Calculated properties

Al3P2As (Imm2), (010) surface, 17.8 Å film | WC | calculated bandgap energy: 0.92 eV
CdTiO3 (R32) | DFT (PBE) | calculated bandgap energy: 1.95 eV; vs measured: CdTiO3 (phase not stated): band gap = 2.8 eV
AgCuF4 (P21/c), (001) surface, 11.4 Å film | DFT-LDA (remark: doubtful: the gap is so narrow that the bands may be crossed or inverted) | calculated bandgap energy: 0.03 eV
rock-salt RbF (001) surface (Fm-3m), thickness t = 11.5 Å | SCAN | calculated bandgap energy: 5.68 eV; vs measured: bulk RbF (Fm-3m): band gap = 10.3 eV
Al2PSb (R3m) | SCAN | calculated bandgap energy: 0.73 eV
MgPbO2 (P4mm), sheet, 1 layer | HSE06@PBE | calculated bandgap energy: 3.81 eV
GaAlPSb (R3m), (11-20) surface, 8.2 Å film | DFT-LDA | calculated bandgap energy: 0.89 eV
K3Cl2Br (001) surface (Immm), thickness t = 20.7 Å | DFT (PBE) | calculated bandgap energy: 4.21 eV
GeAs, sheet | DFT (PBEsol) | calculated bandgap energy: 1.34 eV
CaHfPt2 (010) surface (Amm2), thickness t = 6.8 Å | DFT-LDA | calculated bandgap energy: 0.00 eV
HfSi2N4 (P21/m) | DFT (PBEsol) | calculated bandgap energy: 2.15 eV
MgSc2V2Cd (Cmmm) | DFT (PBEsol) | calculated bandgap energy: 0.00 eV